{"compound": "Au5In3", "space_group": "Cmcm", "method": "r2SCAN meta-GGA", "mean atomic volume [A^3/atom]": 20.4}
{"compound": "Sc6Sb2TeSe3", "space_group": "C2/m", "method": "r2SCAN meta-GGA", "imaginary dielectric function ε_2 (interband only) at 3 eV": 8.9, "imaginary dielectric function ε_2 (interband only) at 5 eV": 7.6}
{"compound": "Sc5Ru4Cu", "space_group": "P4/mmm", "method": "r2SCAN meta-GGA", "bulk elastic modulus [GPa]": 135}
{"compound": "RbSrGeCl5", "space_group": "C2/c", "method": "r2SCAN+rVV10", "electron mass 14° off the [10−1] direction [m_0]": 1.1, "conduction-band effective mass along b [m_0]": 3.0, "electron mass 11° off the [101] direction [m_0]": 4.7}
{"compound": "Sc8SiTe3", "space_group": "Pm", "method": "r2SCAN meta-GGA", "modulus of rigidity (G) [GPa]": 48.0, "elastic modulus [GPa]": 118, "Poisson's ratio σ": 0.23, "density [g/cc]": 4.62, "bulk modulus under hydrostatic loading [GPa]": 73.6, "universal anisotropy index A^U": 0.25}
{"compound": "NiAuZn2", "space_group": "P4/mmm", "method": "r2SCAN meta-GGA", "remark": "metallic, and in good metals electrons carry most of the heat", "B/G": 5.40, "longitudinal elastic wave velocity (v_l) [km s⁻¹]": 3.99, "transverse speed of sound [km s⁻¹]": 1.54, "mean acoustic wave velocity [km s⁻¹]": 1.74, "T_D [K]": 217, "κ_L,min [W/(m·K)]": 0.69}
{"compound": "Yb4Si2O7S3", "space_group": "I4_1/amd", "method": "r2SCAN meta-GGA", "mean atomic volume [A^3/atom]": 14.3, "experiment": "volume = 13.87 Å³/atom (diffraction)"}
{"compound": "La2HfPt4Ge3", "space_group": "P-4m2", "method": "r2SCAN meta-GGA", "shortest Pt–Ge distance [Å]": 2.47, "shortest Hf–Pt distance [Å]": 2.64, "shortest La–Ge distance [Å]": 3.30}